Computed values

crystal & space group & case & method & remark & result & expt. \\
\hline
tetragonal FePt$_2$Ni & No. 123 & -0.75% uniaxial strain along [001] & hybrid DFT (HSE06) & - & density of electronic states g(E) within roughly 0.2 eV on either side of the Fermi level 0.248 states/eV per atom; spin polarization around the Fermi energy -38.76 %; maximum site-projected spin moment 3.752 μ_B; total energy per atom referenced to zero strain 0.551 meV per atom; applied uniaxial stress (σ > 0 for tension) -1.609 GPa & - \\
tetragonal MnOsAl & No. 129 & +1% uniaxial strain along [100] & PBEsol+SOC & - & density of electronic states g(E) within roughly 0.2 eV on either side of the Fermi level 0.898 states/eV per atom & - \\
orthorhombic RhPt$_5$ & No. 65 & -3% biaxial strain in the (010) plane & DFT (LDA) & - & density of electronic states g(E) within roughly 0.2 eV on either side of the Fermi level 1.822 states/eV per atom & - \\
cubic Ta$_5$Mo$_3$ & No. 229 & - & hybrid DFT (HSE06) & - & density of electronic states g(E) within roughly 0.2 eV on either side of the Fermi level 0.901 states/eV per atom & - \\
orthorhombic PdGe$_2$ & No. 58 & - & hybrid DFT (HSE06) & - & density of electronic states g(E) within roughly 0.2 eV on either side of the Fermi level 0.307 states/eV per atom & - \\
C54-TiSi$_2$ & - & +1.6% biaxial strain in the (100) plane, other dimensions held & DFT (PBEsol) & - & density of electronic states g(E) within roughly 0.2 eV on either side of the Fermi level 0.381 states/eV per atom; ħω_p (directional average) 5.044 eV; direction-averaged resistivity scaling figure of merit (ρ$_{0λ}$) 12.30 10⁻¹⁶ Ω m²; total energy per atom referenced to zero strain 8.686 meV per atom; avg. in-plane stress (+ = tension) 6.018 GPa & unstrained TiSi2 (Fddd): plasma energy = 4.2 eV (Drude fit to optical constants) \\
trigonal BaLaZn$_3$In & No. 156 & - & DFT (PBEsol) & - & density of electronic states g(E) within roughly 0.2 eV on either side of the Fermi level 0.799 states/eV per atom & - \\
hexagonal Zr$_3$Ti$_3$Ge$_2$P & No. 189 & - & vdW-DF-cx & - & density of electronic states g(E) within roughly 0.2 eV on either side of the Fermi level 0.365 states/eV per atom & - \\
tetragonal Y$_3$Au$_2$Ga & No. 123 & -0.75% uniaxial strain along [100] & DFT (LDA) & - & density of electronic states g(E) within roughly 0.2 eV on either side of the Fermi level 0.599 states/eV per atom; total energy per atom referenced to zero strain 0.305 meV per atom; applied uniaxial stress (σ > 0 for tension) -0.622 GPa & - \\
tetragonal LaCu$_2$Ge$_2$ & No. 139 & - & LDA+U & - & density of electronic states g(E) within roughly 0.2 eV on either side of the Fermi level 0.281 states/eV per atom & - \\
monoclinic TaWC & No. 8 & - & r2SCAN+SOC & - & density of electronic states g(E) within roughly 0.2 eV on either side of the Fermi level 0.344 states/eV per atom & - \\
NbW2Mo & F-43m & - & hybrid DFT (HSE06) & doubtful & density of electronic states g(E) within roughly 0.2 eV on either side of the Fermi level 0.319 states/eV per atom & - \\
tetragonal LaCr$_2$Si$_2$C & No. 123 & - & DFT (LDA) & - & density of electronic states g(E) within roughly 0.2 eV on either side of the Fermi level 0.713 states/eV per atom & - \\
rhombohedral La$_2$RhTe & No. 166 & - & PBEsol+SOC & - & density of electronic states g(E) within roughly 0.2 eV on either side of the Fermi level 0.626 states/eV per atom & - \\
Heusler HfPd$_2$Sn & - & -0.8% biaxial strain in the (001) plane & hybrid DFT (HSE06) & - & density of electronic states g(E) within roughly 0.2 eV on either side of the Fermi level 0.303 states/eV per atom; average electron speed at the Fermi level 6.231 10⁵ m/s; total energy per atom referenced to zero strain 0.096 meV per atom; avg. in-plane stress (+ = tension) -0.037 GPa & - \\
VSi4C5 & P3m1 & - & DFT (r2SCAN) & - & density of electronic states g(E) within roughly 0.2 eV on either side of the Fermi level 0.116 states/eV per atom; spin polarization around the Fermi energy 63.80 %; maximum site-projected spin moment 0.768 μ_B & - \\